Simulation summary

HSE06 run on In2N4ScY(110) (P4mm), 9.4 Å thick film finished: computed minimum direct energy gap = 1.800 eV
LDA run on LiScI4 (C2/m), sheet, 1 layer finished: computed minimum direct energy gap = 1.476 eV
r2SCAN+rVV10 run on BrIS2Sc2 (Pmm2), sheet, 1-layer slab finished: computed minimum direct energy gap = 2.261 eV
HSE06 run on Ga5NAs4 (Imm2), (100) surface, 5.8 Å film finished: computed minimum direct energy gap = 1.365 eV
HISS run on BeO (beryllia) (F-43m), (110) slab, 5.4 Å thick film finished: computed minimum direct energy gap = 8.109 eV [measured: bulk BeO (wurtzite, P63mc): band gap = 10.6 eV]
HSE06 run on α-lead(IV) oxide finished: computed minimum direct energy gap = 0.206 eV
HSE06 run on HMgN(110) (Ama2), 8.8 Å thick film finished: computed minimum direct energy gap = 3.436 eV
HISS+SOC run on double perovskite Ba2CaO6Te finished: computed minimum direct energy gap = 6.370 eV
HSE06 run on BeTe2Zn(110) (I-42d), 4.1 Å thick film finished: computed minimum direct energy gap = 3.478 eV
HSE06 run on Cs2ZnSi (Cmcm) finished: computed minimum direct energy gap = 1.054 eV
HISS run on ZnTiF6 (zinc hexafluorotitanate) (R-3) finished: computed minimum direct energy gap = 7.568 eV
HSE06 run on CsHgFCl2 (P21/m), (010) surface, 6.7 Å film (remark: doubtful: the cells may differ in a second way, such as a distortion that only some of them made, so their differences needn't come from the stated change) finished: computed minimum direct energy gap = 4.478 eV
HSE06 run on AsCaCu(110) (I41md), 4.3 Å thick film finished: computed minimum direct energy gap = 0.625 eV
HISS run on Ba2Se3 (P-1), (010) surface, 9.8 Å film finished: computed minimum direct energy gap = 3.189 eV
r2SCAN run on SiO2 (silicon dioxide), (10-11) film, ~14 Å thick finished: computed minimum direct energy gap = 2.828 eV
HSE06 run on Al3As5In2(010) (Cm), 4.1 Å thick film finished: computed minimum direct energy gap = 2.610 eV
LDA run on YInSe2 (R3m), (11-20) surface, 6.1 Å film finished: computed minimum direct energy gap = 1.388 eV
HSE06 run on Sc2Te3 (scandium(III) telluride) (P21/m) finished: computed minimum direct energy gap = 1.018 eV
HSE06 run on Ba3Cu2O5 (Immm), (010) surface, 4.0 Å film finished: computed minimum direct energy gap = 0.641 eV
HSE06 run on ClNaO2(100) (C2/c), 8.7 Å thick film finished: computed minimum direct energy gap = 4.636 eV
HSE03 run on Cl6Cs2HgPd(100) (I4/mmm), 14.8 Å thick film finished: computed minimum direct energy gap = 2.545 eV
LDA run on AsRuSb(010) (P21/c), 12.8 Å thick film (remark: doubtful: the gap is so narrow that the bands may be crossed or inverted) finished: computed minimum direct energy gap = 0.176 eV
HSE06 run on ZrTiO4 (zirconium titanate), (110) film, ~7 Å slab cut parallel to {100} of the tetragonal parent structure, with S occupying the outermost O sites finished: computed minimum direct energy gap = 1.969 eV
HSE03+SOC run on AuAsTe (Cm), (010) surface, 6.0 Å film finished: computed minimum direct energy gap = 0.461 eV